1. CrB-type NiB: BEEF-vdW lattice constant a 2.966 Å, lattice constant b 7.399 Å, lattice constant c 2.983 Å [experiment: a = 2.925, b = 7.396, c = 2.966 Å (diffraction, on the paper's own axes)]
2. C15 Rh2Y: PET-MAD (a learned potential that was trained on r2SCAN), at its own relaxed structure and not DFT's volume 17.7 Å³ per atom [experiment: volume 17.29 Å³/atom (diffraction)]
3. MnBr2 [P-3m1]: r2SCAN0 computed least direct gap 6.05 eV [experiment: MnBr2 (P-3m1): band gap 5.1 eV (film, 2 layers, 1.7 K, scanning tunnelling spectroscopy)]
4. chalcopyrite CdSiAs2 [I-42d]: LDA static dielectric constant 15.8
5. sillenite-type Bi12GeO20: BLYP static dielectric constant 66.9 [experiment: static permittivity 38.7 (single crystal, 300 K, clamped (constant strain))]
6. NaH3Se2O6 [P21/c], at the r2SCAN geometry: LC-ωPBE computed least direct gap 11.53 eV [experiment: optical gap 4.95 eV (α, single crystal, 293 K, optical absorption edge)]
7. sphalerite ZnSe: r2SCAN formation energy -0.85 eV per atom [experiment: formation enthalpy -163 kJ/mol (298 K)]
8. beta-K2SO4-type Tl2SeO4: r2SCAN+rVV10 lattice constant a 7.884 Å, lattice constant b 5.899 Å, lattice constant c 10.892 Å [experiment: a = 7.939, b = 6.084, c = 10.965 Å (diffraction, on the paper's own axes)]
9. Bi2Ge3O9 [P63/m]: HSE06, corrected for spin-orbit coupling formation energy -1.47 eV per atom
10. Pb [Fm-3m]: revPBE+D3 lattice constant a 4.937 Å [experiment: a = 4.95 Å (298 K, bulk)]
11. MoAg2O4 [Fd-3m]: HSE06 electronic permittivity 4.09
12. zircon-type ErPO4: r2SCAN+D4 volume 11.5 Å³ per atom [experiment: volume 11.73 Å³/atom (diffraction)]
13. hexagonal Sc3In [P63/mmc]: PBEsol longitudinal speed of sound 5.17 km/s, transverse speed of sound 2.99 km/s, Debye temperature 351 K [experiment: Debye temperature 343 K (from elastic constants, sound velocity)]
14. HfRh [Pm-3m]: SCAN lattice constant a 3.229 Å [experiment: a = 3.227 Å (CsCl type, X-ray diffraction)]
15. c-Zr3N4 [I-43d]: r2SCANh formation energy -1.77 eV per atom
16. C15 Mo2Zr [Fd-3m]: B3LYP elastic constant C33 252 GPa, elastic constant C44 64.6 GPa, elastic constant C66 64.6 GPa
17. cubic BAs [F-43m]: LDA (remark: of the electrons alone, at long wavelengths) refractive index 3.11, birefringence 0.000 [experiment: refractive index 3.29 (at 657 nm, Fabry-Perot interference)]
18. chalcopyrite SnZnAs2 [I-42d], lattice parameters and atomic positions from r2SCAN+rVV10: r2SCAN+rVV10 with independent particles and HSE06's gap electronic permittivity 12.4 [experiment: electronic permittivity 13 (in the basal plane)]
19. A15 IrNb3: revTPSS longitudinal speed of sound 5.78 km/s, transverse speed of sound 3.10 km/s, Debye temperature 398 K [experiment: Debye temperature 377 K (A15)]
20. calcite-type GaBO3 [R-3c]: PBE formation energy -2.09 eV per atom
21. chalcopyrite-type ZnGeP2, at the r2SCAN geometry: G₀W₀@r2SCAN computed band gap 1.99 eV [experiment: band gap 2.1 eV (single crystal, 300 K)]
22. CoPS3 [C2/m]: revPBE+D3 (remark: in its own antiferromagnetic order) net magnetic moment 0.00 μB per atom
23. ilmenite TiFeO3: AM05 bulk modulus 197 GPa [experiment: bulk modulus 181 GPa (powder, synchrotron X-ray diffraction in a multi-anvil press)]
24. CuCa2O3 [Immm]: PBEsol, at 300 K with vibrations, on the crystal relaxed again in that volume 12.4 Å³ per atom [experiment: volume 12.56 Å³/atom (diffraction)]
25. Al2ZnO4 spinel: vdW-DF-cx lattice constant a 8.111 Å [experiment: a = 8.091 Å (normal spinel, powder X-ray diffraction)]
26. antimonselite (Sb2Se3): PBE0 computed band gap 2.11 eV [experiment: band gap 1.2 eV (orthorhombic)]
27. YCsTe3O8 [R-3]: PBE0 formation energy -1.70 eV per atom
28. CsCl-type CdTm [Pm-3m]: r2SCAN+D3 volume 24.2 Å³ per atom [experiment: volume 24.21 Å³/atom (diffraction)]
29. Pd2Al [Pnma]: PBE0 volume 14.3 Å³ per atom
30. zinc blende GaAs: revPBE+D3 electronic permittivity 13.2 [experiment: electronic permittivity 10.88 (300 K, derived from static permittivity and phonon energies by Lyddane-Sachs-Teller relation)]
31. spinel Cr2CdSe4: BEEF-vdW formation energy -0.59 eV per atom
32. face-centered cubic Au: rev-vdW-DF2 longitudinal speed of sound 3.11 km/s, transverse speed of sound 1.04 km/s, Debye temperature 135 K [experiment: longitudinal speed of sound 3.24 km/s (approximate), transverse speed of sound 1.2 km/s (polycrystal, 295 K), Debye temperature 165 K (fcc)]